First-principles data

Calculations on zinc-blende ZnS (F4̄3m) with DFT-PBEsol yield a G_VRH of 34.34 GPa, a VRH Young's modulus of 89.92 GPa, an elastic tensor component C11 of 106.0 GPa, an elastic tensor component C12 of 64.87 GPa, an elastic tensor component C44 of 48.37 GPa and a polycrystalline Poisson's ratio ν (Hill average) of 0.309. Measurements on it find a shear modulus of 30.9 GPa (isotropic average of measured elastic constants), a Young's modulus of 75 GPa (zincblende), a C11 of 102 GPa (sphalerite, single crystal, 298 K), a C12 of 62.7 GPa (zinc blende), a C44 of 43.6 GPa (cubic, single crystal) and a Poisson's ratio of 0.29 (sphalerite, CVD material).

With DFT-PBEsol, we obtain for YSi₂ (R3̄m) (remark: doubtful) a bare in-plane plasma frequency ωp,ab of 4.813 eV.